DFT results

formula	symmetry	case	method	remark	result	experiment
hexagonal La-Rh-Ga compound LaRh3Ga2	P6/mmm	+2% biaxial strain parallel to (0001)	GGA-PBE	doubtful: the k-mesh, or the interpolation on it, may be too coarse	density of states within about 0.2 eV of the Fermi energy 0.548 states/eV per atom	-
WMoSe2Te2	Imm2	-	rVV10	-	theoretical band-gap energy 0.59 eV	-
trigonal copper indium scandium oxide (Cu2InScO4)	P-31m	-	GLLB-SC	-	electron effective mass m* 0.61 m0	-
alpha-PbO2-type SnO2	Pbcn	-	r²SCAN	-	theoretical minimum vertical band gap 2.085 eV	SnO2 (Pbcn): band gap 3.74 eV (film, optical transmission)
hexagonal indium aluminum germanide (InAlGe)	P6_3/mmc	-	PET-OMat-S (machine-learned potential)	doubtful: it relaxed to a cell whose proportions differ from the given one's by over 8%	formation energy per atom 0.15 eV/atom	-
HfMoN2	P-6	-	GGA-PBE	-	crystallographic density Dx 10.79 g cm⁻³; mean NN distance 2.095 angstrom; lattice parameter along the a axis 5.255 angstrom; unit-cell parameter c 5.839 angstrom; average distance from the Mo site to its first coordination shell 2.125 angstrom	-
cubic cesium mercury bromide (CsHgBr3)	Pm-3m	-2% uniaxial deformation along [111]	GGA-PBEsol	-	atomic volume 34.0 Å^3/atom	unstrained CsHgBr3 (Pm-3m): volume 38.42 Å³/atom (diffraction)
tetragonal lead tin hafnium oxide (Pb2SnHfO6)	P4/mmm	-	GGA-PBE	-	formation energy per atom -1.94 eV/atom	-
rhombohedral magnesium scandium gallium oxide (MgScGaO4)	R3m	-	GGA-PBE	-	electron effective mass m* 0.42 m0	-
GeSi2	Cm	+1.5% uniaxial strain along [001]	GGA-PBE	-	directional harmonic mean hole mass ⟨1/mh*⟩⁻¹ 0.172 m0; strain energy per atom 1.809 meV per atom; axial stress under uniaxial loading (tensile positive) 1.821 GPa	-
AuGaTe2	P4/mmm	P4/mmm order with 50% unlike pairs	MS2	-	density of states within about 0.4 eV of the Fermi energy 0.426 states/eV per atom	-
B20 FeSi	-	-3% uniaxial deformation along [111]	GGA-PBEsol	-	strain energy per atom 12.88 meV per atom; axial stress under uniaxial loading (tensile positive) -12.95 GPa	-
HfWO5	I4mm	-	GGA-PBE	-	formation energy per atom -2.62 eV/atom	-
AlBN2	P3m1	-	GGA-PBEsol	without LO-TO splitting	highest-frequency Γ mode without LO–TO splitting 1019 cm-1	-
monoclinic Ir-Co-Al compound Ir2CoAl3	C2/m	-	r²SCAN	-	highest spin moment of any atom 0.853 μB	-
Hf3WO8	Pmmm	+3% biaxial strain in the (001) plane, other dimensions held	CHGNet 0.3.0 (machine-learned potential)	-	strain energy per atom 29.33 meV per atom; half-trace of the in-plane stress tensor (compression negative) 13.87 GPa	-
rhombohedral Hg4SnSe4Te	R3m	-	GGA-PBEsol	doubtful	density of states within about 0.2 eV of the Fermi energy 0.247 states/eV per atom	-
cubic copper silver chloride (Cu3AgCl4)	P-43m	-	GFN1-xTB (tight binding)	-	ν_VRH 0.414; longitudinal wave velocity of the polycrystalline aggregate 4.098 km s⁻¹; aggregate shear-wave velocity VS 1.569 km s⁻¹; Debye temperature (elastic) 188.3 K	-
rhombohedral Na3SI	R3m	-	GGA-PBEsol	-	theoretical band-gap energy 2.37 eV	-
AuAlI4	R-3m	-	PBE+D3	-	theoretical band-gap energy 0.00 eV	-
tetragonal Co-Ni-Sn compound CoNiSn2	P4/mmm	-	GGA-PBE	-	minimum optical phonon frequency ω_min at the Γ point (imaginary modes negative) 53.43 cm-1	-
α-quartz GeO2	P3221	-	GGA-PBEsol	-	atomic volume 13.6 Å^3/atom	volume 13.54 Å³/atom (298 K, diffraction)
hexagonal zirconium nitride (ZrN)	P6_3/mmc	-1.5% biaxial strain parallel to (11-20)	GGA-PBEsol	-	theoretical band-gap energy 0.00 eV	unstrained ZrN (Fm-3m): band gap 0 eV (a metal, no gap)
trigonal ordered GaP0.5As0.5	P3m1	-	GGA-PBE	-	electron effective mass m* 0.06 m0	-
orthorhombic potassium gold sulfide (KAuS)	Cmcm	-0.8% uniaxial deformation along [001]	GGA-PBEsol	-	directional harmonic mean hole mass ⟨1/mh*⟩⁻¹ 0.829 m0	-
1T-HfSe2	-	-	PBE+D3(BJ)	-	arithmetic mean of the Voigt and Reuss shear moduli 26.83 GPa; polycrystalline Young's modulus (Hill) 64.52 GPa; elastic stiffness constant C11 118.9 GPa; elastic stiffness constant C12 22.84 GPa; elastic stiffness constant C13 8.58 GPa	-
FeCoPdNi	Pmmm	-1% uniaxial strain along [100]	GGA-PBE	-	net magnetization 1.38 Bohr magnetons per atom	unstrained Fe0.25Co0.25Ni0.25Pd0.25 (alloy, Fm-3m): saturation moment per atom 1.478 μB (magnetization isotherm at 50 K)
Y3Mn8C6	Fmmm	-	GGA-PBE	-	atomic volume 11.1 Å^3/atom	-
tungsten niobium telluride (WNbTe4)	-	two-dimensional (2D) nanosheet	r2SCAN+rVV10	-	density of states within about 0.2 eV of the Fermi energy 0.336 states/eV per atom	-
orthorhombic TiVGe2Si2	F222	in the unit cell of TiTaGe2Si2	GGA-PBEsol	-	density of states within about 0.2 eV of the Fermi energy 0.389 states/eV per atom	-
trigonal ordered ZrSe0.25Te1.75	P3m1	-	DFT-LDA	-	density of states within about 0.4 eV of the Fermi energy 0.513 states/eV per atom	-
rhombohedral silver gallium oxide (Ag3GaO3)	R32	-	WC	-	atomic volume 14.4 Å^3/atom	-